Experiment gives BeAl2O4 (Pnma) a bulk modulus of 242 GPa (high-pressure X-ray diffraction).
Task: estimate the vdW-DF2 result for BeAl2O4 (No. 62).
Answer: compression modulus 203 GPa